Simulation summary

According to LDA, MnCo₃ [Pm-3m] (remark: doubtful) has a DOS near EF (about ±0.2 eV) of 1.287 states/eV per atom, an average Fermi velocity of 2.313 10⁵ m/s, a DOS spin polarization near EF of 73.23 % and a largest single-site spin moment (m_max) of 2.700 μ_B. When Co0.75Mn0.25 (alloy, Fm-3m) is measured, the ordered moment is 0.6 μB (for Co, average moment).

According to PBEsol, a sheet of GaAlTe2 (+0.8% biaxial strain in its plane) (remark: doubtful) has an EA of 3.73 eV.

According to HSE06, a sheet of ScCl3 has a calculated bandgap energy of 5.51 eV.

At the PET-OMat-S (machine-learned potential) level, AgCu2Bi [F-43m] shows a cell volume per atom of 18.2 Å^3/atom.

At the GFN1-xTB (tight binding) level, c-Si shows a cell volume per atom of 22.0 Å^3/atom. As measured, Si (Fd-3m) has a volume of 20.02 Å³/atom (298 K, diffraction).

According to PBEsol, Y₅Pd₂Bi [I4/mcm] has a mass density of 7.100 g/cm^3, an avg. NN distance rNN of 2.998 angstrom, a cell parameter a of 7.733 angstrom, a cell parameter along the c axis of 13.55 angstrom and an average Pd-site bond length (9 nearest neighbors) of 2.969 angstrom.

According to PW91, CoVSe₄ [Cmmm] has a DOS near EF (about ±0.2 eV) of 0.931 states/eV per atom.

According to PBEsol, o-HfO₂ [Pca2₁] (under biaxial strain of +1.5% in the (001) plane) has a (001) out-of-plane strain of -0.963 %.

At the revPBE level, Pt [Fm-3m] shows a density of states at the Fermi level of 2.027 states/eV per atom and an average Fermi velocity of 4.040 10⁵ m/s.

According to PET-MAD-S 1.6 (machine-learned potential), beta′-ZnAg has a Hill-averaged shear modulus GH of 20.22 GPa, a Young's modulus (Voigt–Reuss–Hill average) of 56.40 GPa, a second-order elastic constant C11 of 90.78 GPa, a second-order elastic constant C12 of 88.05 GPa, a second-order elastic constant C44 of 61.00 GPa and a νH of 0.394. Experiment gives it a C11 of 101.9 GPa (ultrasonic pulse-echo data of Matsuo 1980) and a C44 of 54.8 GPa (ultrasonic pulse-echo data of Matsuo 1980).

According to HSE06@PBE, PbIn₂O₄ [Ama2] (shear strain of +0.75% between the [001] and [010] directions) has a calculated bandgap energy of 3.61 eV.

According to BLYP, Pb₂CoZnS₄ [P4/mmm] has a calculated bandgap energy of 0.00 eV.

At the LDA level, ordered Na₀.₇₅Li₀.₂₅S [P-3m1] (remark: without LO-TO splitting) shows a highest optical phonon frequency at Γ of 429 cm-1.

At the LDA level, SnBi₂P₂I₂ [R3m] (at 3 GPa) shows a DOS near EF (about ±0.2 eV) of 0.506 states/eV per atom.

According to SevenNet-l3i5 (machine-learned potential), CaCdMo₂O₈ [I-4] has a Hill-averaged shear modulus GH of 22.59 GPa, a Young's modulus (Voigt–Reuss–Hill average) of 61.96 GPa, a second-order elastic constant C11 of 125.0 GPa, a second-order elastic constant C12 of 59.16 GPa, a second-order elastic constant C13 of 60.06 GPa and a second-order elastic constant C33 of 113.8 GPa.

At the PBEsol level, MnNbO₄ [Cmmm] (at 4 GPa) shows a largest single-site spin moment (m_max) of 3.321 μ_B.

At the PBE level, body-centered cubic Al shows a cell volume per atom of 17.0 Å^3/atom. In experiments on Al (Fm-3m), the volume is 16.41 Å³/atom (diffraction).

At the WC level, La₂PdCoSi₄ [Amm2] shows a calculated bandgap energy of 0.00 eV.

According to MACE-MPA-0 (machine-learned potential), RhNi2Cu [Cmmm] has an E_form of 0.04 eV per atom.

At the PET-MAD-S 1.6 (machine-learned potential) level, CuIn [R-3m] shows an E_form of 0.12 eV per atom.

At the LDA level, AgSrAs [P4₂/mmc] shows a hole effective mass (harmonic mean over directions) of 0.505 m₀.

According to PBE, ordered W₀.₅Mo₀.₅N [P3m1] has a cell volume per atom of 11.9 Å^3/atom.

At the rev-vdW-DF2 level, ordered W₀.₂₅Mo₀.₇₅Te₂ [Imm2] (+1% strain applied along the [100] axis) shows a cell volume per atom of 25.5 Å^3/atom.

At the PBEsol level, CoCuSn₂ [P-3m1] shows a DOS near EF (about ±0.2 eV) of 0.633 states/eV per atom and an average Fermi velocity of 5.471 10⁵ m/s.